Calculations on Ti2W3 (Fmmm) with PET-MAD-S 1.6 (machine-learned potential) yield a V/N of 16.1 Å^3/atom.
With r2SCAN, we obtain for orthorhombic Pb3SnTi2O9 (Cmmm) (under an applied pressure of 4.5 GPa) a V/N of 12.4 Å^3/atom.
With PBEsol, we obtain for KLiTa2O6 (Cmmm) a V/N of 12.3 Å^3/atom.
Calculations on monoclinic Cu2VSiO5 (P21) with PBE+U yield a V/N of 11.0 Å^3/atom.
Calculations on trigonal SnTaSe4 (P-3m1) with PBE+D3(BJ) yield a V/N of 22.8 Å^3/atom.
Calculations on ω-Nb (P6/mmm) with PET-OMat-S (machine-learned potential) yield a V/N of 18.7 Å^3/atom. Measurements on Nb (Im-3m) find a volume of 17.98 Å³/atom (diffraction).
Calculations on orthorhombic Ti2SiGeO8 (Immm) with rigid-ion Morse (force field) yield a V/N of 9.7 Å^3/atom.
Calculations on hexagonal TiMoS4 (P-6m2) (under an applied pressure of 6 GPa) with PBE+D3(BJ) yield a V/N of 16.2 Å^3/atom.